Simulation summary

PBE run on Sr2ZrSnO6 (I4/m) (remark: doubtful) finished: hole eff. mass (directional harmonic avg.) = 2.485 m0
optB86b-vdW run on Al2NP (P3m1) finished: ΔEf = -0.79 eV/atom
PBEsol run on IrCo2Ni intermetallic (No. 166) (remark: not the ground state; doubtful: it includes the strain energy of another functional's geometry) finished: ΔEf = 0.11 eV/atom
PBEsol run on Hg4S3Se (No. 156) (remark: without LO-TO splitting) finished: highest-frequency Γ mode without LO–TO splitting = 275 cm^-1
r2SCAN run on Li4CTe6O (No. 189) (remark: doubtful: it includes the strain energy of another functional's geometry) finished: ΔEf = -0.31 eV/atom
PBEsol run on orthorhombic perovskite barium titanate finished: lattice parameter a = 3.961 Å, unit-cell edge length b = 5.684 Å, c = 5.706 Å, density = 6.028 g/cc, mean nearest-neighbour (NN) spacing = 2.071 Å, minimum distance from O to its nearest neighbors = 1.867 Å [measured: a = 3.981, b = 5.671, c = 5.69 Å (diffraction, on the paper's own axes); BaTiO3 (perovskite, P4mm): density = 6 g/cm³ (approximate)]
LDA run on indium aluminum nitride (InAl5N6) (No. 156), ε_biax = -2.4% in the (0001) plane finished: mean atomic volume = 10.6 Å3/atom
PBEsol run on tungsten molybdenum silicide (WMoSi4) (No. 65) (remark: without LO-TO splitting) finished: highest-frequency Γ mode without LO–TO splitting = 449 cm^-1